Calculated properties

Crystal; Space group; Theory; Isotropic shear modulus [GPa]; Young's modulus (isotropic average) [GPa]; Isotropic Poisson ratio ν; c11 [GPa]; c12 [GPa]; c13 [GPa]; experiment
NdB6; Pm-3m; r2SCANh; 118; 291; 0.236; 492; 29.8; 29.8; C11 469 GPa (single crystal, 200 K, ultrasonic), C12 73 GPa (single crystal, 200 K, ultrasonic)
CNb₂Sn MAX phase; #194; revPBE+D3; 96.3; 246; 0.278; 288; 108; 144; Young's modulus 216 GPa
GaP; -; LDA; 56.0; 139; 0.242; 142; 63.9; 63.9; shear modulus 55.3 GPa (isotropic average of measured elastic constants), Young's modulus 142.9 GPa (zincblende, isotropic polycrystal average), Poisson's ratio 0.31 (single crystal), C11 143.9 GPa (zinc blende), C12 62 GPa
pyrochlore Y2Ti2O7; Fd-3m; HSEsol; 118; 300; 0.270; 386; 134; 134; C11 329.5 GPa (single crystal, resonant ultrasound spectroscopy)
chalcopyrite CuGaTe₂; #122; BEEF-vdW; 22.4; 57.1; 0.276; 61.7; 32.9; 32.8; Young's modulus 60.4 GPa (chalcopyrite, ultrasound)
AsSe₃Tl₃; #160; HSE; 3.53; 9.74; 0.379; 18.9; 10.8; 11.1; C11 33.9 GPa (acoustic velocity)
cubic EuF₂; -; PBE+D3; 29.7; 77.9; 0.312; 114; 46.8; 46.8; shear modulus 30.79 GPa (fluorite, single crystal, 300 K, Hill average of single-crystal constants, ultrasonic pulse), Poisson's ratio 0.294 (fluorite, single crystal, 300 K, Hill average of single-crystal constants, ultrasonic pulse), C11 107.4 GPa (fluorite, single crystal, 300 K, ultrasonic), C12 43.4 GPa (fluorite, single crystal, 300 K, ultrasonic)
half-Heusler TiCoSb; F-43m; vdW-DF-cx; 80.2; 205; 0.279; 282; 90.9; 90.9; Young's modulus 196 GPa (half-Heusler, polycrystal, PEM)
chalcopyrite As₂GeZn; -; revPBE+D3; 39.7; 100; 0.262; 105; 52.4; 52.8; -
AlB2-type B₂Cr; #191; GGA-PBE; 191; 459; 0.204; 610; 138; 104; shear modulus 175 GPa (single crystal, 300 K, rectangular parallelepiped resonance), Young's modulus 540 GPa, Poisson's ratio 0.207 (300 K, Hill average of measured elastic constants), C11 583.7 GPa (single crystal, 300 K, rectangular parallelepiped resonance), C12 117.3 GPa (single crystal, 300 K, rectangular parallelepiped resonance), C13 119.7 GPa (single crystal, 300 K, rectangular parallelepiped resonance)
tetragonal spinel Mn₃O₄; -; vdW-DF2; 44.4; 118; 0.325; 235; 79.7; 79.6; -
rock-salt SYb; -; vdW-DF3-opt2; 55.0; 131; 0.187; 189; 9.9; 9.9; -